DFT results

Task: estimate the DFT (r2SCAN) result for In8Tc(PF6)7F6 (space group P1, no. 1).
Answer: E_form -2.6 eV/atom

Task: estimate the hybrid DFT (HSE06) result for LaHBrF (space group R-3m, no. 166).
Answer: E_form -2.4 eV/atom

Q: What does DFT (r2SCAN) give for CaCuAs2O7 (space group P21/c, no. 14)?
A: The E_form is -1.7 eV/atom.

Q: What does DFT (r2SCAN) give for Y4ThN5 (space group C2/m)?
A: The E_form is -1.9 eV/atom.

Task: estimate the r²SCAN+rVV10 result for Hf2SnSb3 (space group P-4m2, no. 115).
Answer: E_form -0.4 eV/atom

Task: estimate the r²SCAN+rVV10 result for GaAlSb2 (space group I-42d, no. 122).
Answer: E_form -0.2 eV/atom

Task: estimate the DFT (r2SCAN) result for Ti2VIn (space group Cmcm, no. 63).
Answer: E_form -0.2 eV/atom

Task: estimate the HSEsol result for In6WO12 (space group R-3, no. 148).
Answer: E_form -1.8 eV/atom

Task: estimate the r²SCAN+U result for Sr2CoMoO6 (space group C2/m, no. 12).
Answer: E_form -2.5 eV/atom
In experiments on Sr2CoMoO6 (I4/m), the formation enthalpy is -2423 kJ/mol, or -2.511 eV/atom (powder, 298.15 K, drop solution calorimetry).

Task: estimate the r²SCAN+rVV10 result for Rb2Se3 (space group Cmc21).
Answer: E_form -1.0 eV/atom

Task: estimate the r²SCAN+rVV10 result for Cs2MgBr4 (space group Pnma, no. 62).
Answer: E_form -1.9 eV/atom

Task: estimate the DFT (r2SCAN) result for CoNiSi (space group Pnma).
Answer: E_form -0.4 eV/atom

Task: estimate the DFT (r2SCAN) result for LaCu3 (space group Cmcm, no. 63).
Answer: E_form -0.1 eV/atom

Task: estimate the hybrid DFT (HSE06) result for InAlO3 (space group P63/mmc, no. 194).
Answer: E_form -2.4 eV/atom

Q: What does r²SCAN+rVV10 give for V6O11 (space group P-1)?
A: The E_form is -2.7 eV/atom.
When it is measured, the formation enthalpy is -4099 kJ/mol (powder, 298.15 K, combustion calorimetry).

Q: What does r²SCAN+rVV10 give for BaSbTe3 (space group P212121, no. 19)?
A: The E_form is -0.9 eV/atom.